Computed values

PBEsol run on rhombohedral ZnBeSeTe in R3m, +4.5% strain along [1-100], no Poisson relaxation (remark: without LO-TO splitting) finished: top optical phonon = 502 cm⁻¹
HSE06 run on BaCaBiF in P4/nmm finished: energy of formation = -2.12 eV per atom
optB88-vdW run on rhombohedral lead zirconate (PbZrO3) in R-3 (remark: doubtful: it relaxed to a cell whose proportions differ from the given one's by over 8%) finished: theoretical band gap = 2.81 eV
SOGGA11 run on orthorhombic GaInNa2H4 in Amm2, uniaxial strain ε = +2.4% along [001] (remark: doubtful) finished: long-wavelength refractive index (mean over directions) = 2.750
rSCAN run on tetragonal Ti2AgAs3 in P-4m2 finished: density of states within about 0.2 eV of the Fermi level = 0.470 states/eV per atom
PBEsol run on Cd3Hg3S2Se4 in P3m1 finished: energy of formation = -0.39 eV per atom
HSE06 run on trigonal Tl2CsI3 in P-3m1 finished: theoretical band gap = 3.41 eV
HISS run on tetragonal AlCuCo2 in I4/mmm (remark: doubtful: the cell isn't fully relaxed) finished: theoretical band gap = 0.00 eV
PBEsol run on Cu4ZrTe4 in I-42m finished: elastic Debye temperature = 243.8 K
HSE06 run on NaLi2MoF6 in R-3 finished: largest spin moment on one atom = 2.008 μB
r²SCAN run on γ-magnesium orthosilicate, uniaxial strain ε = -3% along [111] finished: volume = 9.2 Å³ per atom [measured: unstrained Mg2SiO4 (Fd-3m): volume = 9.36 Å³/atom (diffraction)]
SevenNet-0 (machine-learned potential) run on tetragonal Co3Rh3MoTi in P-4m2 finished: lowest optical phonon at the zone centre (negative if imaginary) = 87.84 cm⁻¹
r²SCAN run on orthorhombic GaSc4As5 in Imm2 (remark: without LO-TO splitting) finished: top optical phonon = 285 cm⁻¹
r²SCAN run on tetragonal Sn3Zn in I4/mmm finished: volume = 24.5 Å³ per atom
r2SCAN-L run on orthorhombic Ti2HfC2 in Immm finished: density of states within about 0.4 eV of the Fermi level = 0.502 states/eV per atom
LDA run on rhombohedral Al4BAs3Bi2 in R3m (remark: doubtful: it includes the strain energy of another functional's geometry) finished: energy of formation = 0.11 eV per atom
PBEsol run on orthorhombic Mo2NbSi6 in C222, (001)-plane biaxial strain: -2% finished: lowest optical phonon at the zone centre (negative if imaginary) = 178.8 cm⁻¹
r²SCAN run on orthorhombic NiRhCa in Imma finished: resistivity at 300 K = 18.3 μΩ cm
HSE06 run on monoclinic PbMg2Se3 in C2/m finished: density = 5.845 g/cm³, mean distance to the nearest neighbour = 2.808 Å, mean distance from Se to its 6 nearest neighbours = 2.863 Å
r²SCAN run on A15 V3Ir in Pm-3n, +2.4% biaxial strain in the (111) plane finished: theoretical band gap = 0.00 eV [measured: unstrained V3Ir (A15, Pm-3n): band gap = 0 eV (a metal, no gap)]
AM05 run on rhombohedral RbCd4P2Bi in R-3m finished: density of states within about 0.2 eV of the Fermi level = 0.133 states/eV per atom
PET-OMat-S (machine-learned potential) run on cubic Al8HgCu3 in Pm-3m finished: shear modulus (Hill average) = 37.48 GPa, Young's modulus (Hill average) = 98.23 GPa, highest zone-centre vibration of the computed cell = 312.3 cm⁻¹, energy of mixing from HgAl2 and CuAl2 in the Fm-3m structure = -1.176 meV/atom, Poisson's ratio (Hill average) = 0.310, longitudinal speed of sound in a polycrystal = 5.271 km/s
r²SCAN run on monoclinic Ag4ScY in C2/m, (010)-plane biaxial strain: +1% finished: lattice constant a = 9.827 Å, lattice constant b = 3.581 Å, lattice constant c = 7.358 Å, density = 7.799 g/cm³, mean distance to the nearest neighbour = 2.930 Å, shortest distance from Y to its first shell of neighbours = 3.038 Å
PET-OMat-S (machine-learned potential) run on trigonal Ru3Ag2Co3 in P3m1 (remark: not the ground state; without LO-TO splitting) finished: top optical phonon = 268 cm⁻¹
rVV10 run on rhombohedral Ca2AsPS6 in R3 finished: volume = 24.4 Å³ per atom
TASK run on tetragonal beryllium oxide (BeO) in P4_2/mnm, at p = 2.5 GPa finished: theoretical band gap = 9.64 eV [measured: BeO (P63mc) at ambient pressure: band gap = 10.5 eV]
PBEsol run on rhombohedral Be4CdS2Se3 in R3m finished: lowest optical phonon at the zone centre (negative if imaginary) = 43.56 cm⁻¹, mean electronic relative permittivity = 6.104, long-wavelength refractive index (mean over directions) = 2.471, birefringence (extraordinary less ordinary index) = 0.070
r2SCAN+D3(BJ) run on trigonal SrSbAs in P3m1 finished: theoretical band gap = 0.00 eV
HISS run on CaGa2Se2Te2 in Cccm finished: lowest optical phonon at the zone centre (negative if imaginary) = 36.28 cm⁻¹
PBEsol run on orthorhombic WTiP in Pmmn finished: longitudinal speed of sound in a polycrystal = 5.862 km/s, transverse speed of sound in a polycrystal = 3.101 km/s, elastic Debye temperature = 422.4 K
PBEsol run on monoclinic TaLa2NaO6 in P2_1/c, +3% strain along [100], no Poisson relaxation finished: energy relative to the unstrained cell = 7.561 meV/atom, uniaxial stress, positive in tension = 5.806 GPa
optPBE-vdW run on orthorhombic NiPt5 in Amm2 finished: net moment = 0.36 μB per atom